Computed values

Compound, Symmetry, System, measured, Functional, Remark, Result
TiNi2P2, I4/mmm, -, -, HSE, -, DOS near EF (about ±0.2 eV) 0.217 states/eV per atom
HfZr2SiC4, P3m1, (11-20)-plane biaxial strain: -0.75%, -, GGA-PBEsol, doubtful, mean electronic dielectric constant ε∞ 15.48; orientationally averaged refractive index in the long-wavelength limit 3.934
NaBe4As3, R-3m, -, -, mBEEF, -, mean atomic volume 15.8 Å^3/atom
MgZr2In, Fmmm, -, -, MACE-MPA-0 (machine-learned potential), -, highest Gamma-point phonon wavenumber of the calculated cell 246.3 cm-1
AuBiTe2, R-3m, -, -, HSE12, -, calculated band gap 0.00 eV
BaCuP, P6_3/mmc, -, -, DFT-LDA, -, mean atomic volume 21.9 Å^3/atom
GaAl4P5, I-4, -, -, DD-PBE0, -, calculated minimum direct band gap 2.790 eV
Ba4CaSe5, R-3m, in the Ba4CaTe5 lattice, -, HSE, -, avg. NN distance rNN 3.440 Å; mean bond length between the Se site and its 6 nearest neighbours 3.458 Å
Pd3Cu2AuIn6, R-3, -, -, MACE-MPA-0 (machine-learned potential), -, VRH shear modulus G 10.25 GPa; polycrystalline Young's modulus (Hill) 29.32 GPa; highest Gamma-point phonon wavenumber of the calculated cell 178.8 cm-1; enthalpy of mixing ΔH_mix from the P-3m1 end members PdAuIn2 and PdCuIn2 6.721 meV per atom; Poisson's ratio (Hill) 0.430
B4P2AsSb, P3m1, -, -, PET-OMat-S (machine-learned potential), without LO-TO splitting, top zone-centre optical mode 740 cm-1
K3Li3P2, R-3m, -, -, GGA-PBEsol, without LO-TO splitting, top zone-centre optical mode 556 cm-1
Ba2HfS2Se2, I4/mmm, +2.4% biaxial strain in the (001) plane, -, r²SCAN, -, elastic strain energy 13.44 meV per atom; avg. in-plane stress (+ = tension) 2.930 GPa
KRbPdH2, Cmcm, -, -, r²SCAN, -, mass per unit volume 3.488 g cm⁻³; avg. NN distance rNN 2.163 Å; lattice parameter a 5.962 Å; b-axis length 12.52 Å; lattice parameter c 5.943 Å; average distance from Rb to its 5 nearest neighbors 2.966 Å
MgZn4S3Te2, R3m, -, -, HSEsol, -, calculated band gap 1.18 eV
MgHf2Zn, P4mm, -, -, WC, -, DOS near EF (about ±0.2 eV) 0.769 states/eV per atom; mean magnitude of the group velocity on the Fermi surface 3.467 10⁵ m/s
CaMg2S3, P-3m1, -, -, PBEsol+D3(BJ), -, average electron effective mass 0.45 m_0
Sn3InO, Pm-3m, -1% biaxial strain in the (001) plane, -, SevenNet-l3i5 (machine-learned potential), -, elastic strain energy 0.489 meV per atom; avg. in-plane stress (+ = tension) -0.355 GPa
CsAuF6, R-3, "biaxially strained by -3% in the (10-10) plane, cell otherwise fixed", -, r²SCAN, -, static εr 4.2
NaSnIrH6, P3m1, -, -, r²SCAN, doubtful: two programs disagree under PBEsol, extraordinary minus ordinary refractive index -0.377
Zn4InHg3Al4, I4mm, -, -, r2SCAN+D3(BJ), -, enthalpy of mixing ΔH_mix from the P4/nmm end members ZnInAl and ZnHgAl 4.301 meV per atom
fluorite-type CoSi2, -, under uniaxial strain of -2% in the [111] direction, -, GFN1-xTB (tight binding), -, "elastic strain energy 2.808 meV per atom; uniaxial stress (+ tensile, − compressive) -3.310 GPa"
Mg2Al3GaO8, Cm, -, -, HSE, -, mass per unit volume 4.459 g cm⁻³; avg. NN distance rNN 1.907 Å; lattice parameter a 9.249 Å; b-axis length 2.796 Å; lattice parameter c 9.425 Å; β (conventional cell) 90.26 deg
TiRh4Zn2Ge, P4/mmm, -, -, r²SCAN, -, ΔHf -0.71 eV per atom
BiGaSe2Te, P2_1/m, under 3 GPa, -, r2SCAN+D3(BJ), -, frequency of the lowest Γ-point optical mode (negative values denote imaginary frequencies) -47.76 cm-1
MgZnSe2, P3m1, under 1.5 GPa, -, HSE06+BSE, -, index of refraction n at a wavelength of 589 nm accounting for electron-hole attraction 2.678
Al4CN2O, I-42m, -, -, PET-OMAD-S (machine-learned potential), -, "mean κ_lat (T = 300 K) 84.34 W/(m·K); lattice thermal conductivity perpendicular to the c axis at 300 K 85.01 W/(m·K); c-axis lattice thermal conductivity at 300 K 83.00 W/(m·K); isotopically pure lattice thermal conductivity κ_pure at 300 K, averaged over x, y and z 84.47 W/(m·K)"
orthorhombic perovskite MgTiO3, Pnma, -, -, GGA-PBEsol, -, highest Gamma-point phonon wavenumber of the calculated cell 779.4 cm-1
Mg2Sn3S5, R-3m, -, -, PET-OMat-S (machine-learned potential), -, elastic constant C44 42.66 GPa; Poisson's ratio (Hill) 0.276; vL (polycrystal) 4.917 km s⁻¹; shear sound speed (polycrystalline) 2.734 km s⁻¹; elastic-constant Debye temperature TD 323.2 K
LiInS2, R-3m, -, LiInS2 (Pna21): volume 22.43 Å³/atom (diffraction), LAK, -, mean atomic volume 19.4 Å^3/atom
GaAl4AsSb4, R3m, (0001)-plane biaxial strain: -1.5%, -, GGA-PBEsol, -, elastic strain energy 4.685 meV per atom; avg. in-plane stress (+ = tension) -1.831 GPa
MgZnSeS, P1, (001)-plane biaxial strain: +2.4%, -, B3LYP, -, calculated band gap 3.19 eV
BeZnCd4S6, Cm, -, -, SG4, -, orientationally averaged effective hole mass (harmonic average) 0.414 m_0